Within DFT (PBE), NaNiTe2 (C2/c) is found to have a magnetic moment of 0.05 μB/atom. MgSn5O6 (P4mm) (biaxially strained by +1.6% in the (001) plane, cell otherwise fixed) was studied in r2SCAN+D3(BJ), where its calculated minimum direct energy gap equals 1.694 eV. Within r2SCAN meta-GGA, a two-dimensional structure of FeBr2 is found to have a density of states N(E) averaged over approximately E_F ± 0.2 eV of 0.763 states/eV per atom, an electron spin polarization in an energy window around E_F of -100 % and a largest atomic spin magnetic moment of 3.566 Bohr magnetons. KAu3S2 (C2/m) (-0.75% (001) biaxial strain) was studied in HSE06@PBE, where its calculated minimum direct energy gap equals 2.164 eV. TaTiRu2Rh2Co2 (Pmmm) (+1.2% (001) biaxial strain) was studied in DFT (PBEsol), where its longest Ta–neighbour distance in the first coordination sphere equals 2.683 Å and its perpendicular strain ε_⊥ along the (001) normal equals -1.198 %. Within DFT (PBE), CrMoO6 (P4/mmm) is found to have a volumetric mass density of 3.923 g cm⁻³, a mean nearest-neighbour distance of 1.834 Å, a lattice parameter along the a axis of 5.252 Å, a cell length c of 3.744 Å and a ⟨d⟩ from the Cr site to its 6 NNs of 1.831 Å. ScB3N4 (Pmm2) was studied in DFT-LDA, where its density of states N(E) averaged over approximately E_F ± 0.2 eV equals 0.151 states/eV per atom. Within DFT (PBE), RbAlO2 (Pna21) (-3% (001) biaxial strain) is found to have a strain energy of 12.17 meV/atom and an average in-plane stress (tensile positive) of -4.321 GPa. RbAgO (P4/nmm) (with the lattice vectors of RbKO) was studied in r2SCAN meta-GGA, where its calculated minimum direct energy gap equals 0.977 eV. ordered In0.75Ga0.25As (Cm) was studied in PET-OMat-S (machine-learned potential), where its ΔH_f equals -0.25 eV per atom. Within PET-MAD-S 1.6 (machine-learned potential), W3ReSSe7 (P3m1) (remark: doubtful: it includes the strain energy of another functional's geometry) is found to have a ΔH_f of -0.51 eV per atom. Within DFT-LDA, a two-dimensional structure of ZrSSe (remark: doubtful) is found to have a VBM depth below vacuum of 5.87 eV. Within Stillinger-Weber (force field), Hg5S4Se (R3m) is found to have an elastic constant C44 of 20.71 GPa, a Poisson's ratio (Hill) of 0.342, an aggregate compressional wave velocity V_P of 3.492 km/s, an isotropic aggregate V_S of 1.713 km/s and a θ_D from elastic constants of 194.1 K. Li6MgCl8 (Fm-3m) (-2.25% (110) biaxial strain) was studied in DFT-LDA, where its strain energy equals 4.905 meV/atom and its average in-plane stress (tensile positive) equals -1.878 GPa. CdI2-type HfS2 was studied in PET-MAD-S 1.6+D3(BJ) (machine-learned potential), where its cell volume per atom equals 22.4 A^3/atom. In experiments on Te (P3121), the volume is 34.00 Å³/atom (diffraction). t-Te was studied in PET-OMat-S (machine-learned potential), where its cell volume per atom equals 35.2 A^3/atom. Within PW91, BiSb (R3m) is found to have a lowest ω_opt(Γ) (< 0 if imaginary) of 91.42 1/cm. In experiments on TiC (Fm-3m), the volume is 10.13 Å³/atom (diffraction). TiC (P63mc) was studied in DFT-LDA, where its cell volume per atom equals 11.2 A^3/atom. Within DFT (PBEsol), Ba3ZrTi2Se9 (P4mm) (+2.4% biaxial strain in the (100) plane) is found to have a calculated bandgap energy of 0.00 eV. Within optB88-vdW, Hf5As5O2 (C2/m) is found to have a calculated bandgap energy of 0.00 eV. BaCa2Sb2 (P-3m1) was studied in PET-OMat-S (machine-learned potential), where its ΔH_f equals -1.05 eV per atom. VSnS4 (P3m1) was studied in MACE-MPA-0+D3(BJ) (machine-learned potential), where its ΔH_f equals -0.65 eV per atom. Within DFT (PBE), KBiHf2O6 (Amm2) (+4.5% (001) biaxial strain) is found to have a longest K–neighbour distance in the first coordination sphere of 3.691 Å and a perpendicular strain ε_⊥ along the (001) normal of -3.480 %. CaCo2O4 (Fd-3m) was studied in LDA (VWN), where its calculated bandgap energy equals 0.82 eV. Ca3ScNiO6 (R-3c) was studied in r2SCAN meta-GGA, where its largest atomic spin magnetic moment equals 0.970 Bohr magnetons. ScTaO4 (Cmc21) was studied in DFT-LDA (remark: doubtful: it includes the strain energy of another functional's geometry), where its ΔH_f equals -3.40 eV per atom. KNaCr2Se4 (C2/m) (magnetic ordering: ferromagnetic) was studied in DFT (PBEsol), where its calculated bandgap energy equals 0.81 eV. Within MACE-MPA-0 (machine-learned potential), CaZn5O6 (P31m) is found to have a cell volume per atom of 13.2 A^3/atom. Ca4BiAs (I4mm) was studied in DFT (PBEsol), where its ΔH_f equals -0.87 eV per atom. Within MS2, BaPbCu4O4 (I-4m2) is found to have a m_e* of 0.95 m_0. When SiC (α, P63mc) is measured, the band gap is 3.03 eV. Within rev-vdW-DF2, SiC (P63/mmc) is found to have a calculated bandgap energy of 0.00 eV. Experimentally, Ge0.25Si0.75 (diamond-type random alloy, Fd-3m) has a highest zone-centre phonon of 502 cm⁻¹ (film, 300 K, Raman scattering). ordered Ge0.25Si0.75 (R3m) was studied in CHGNet 0.3.0 (machine-learned potential) (remark: without LO-TO splitting), where its highest-frequency Γ mode without LO–TO splitting equals 384 1/cm.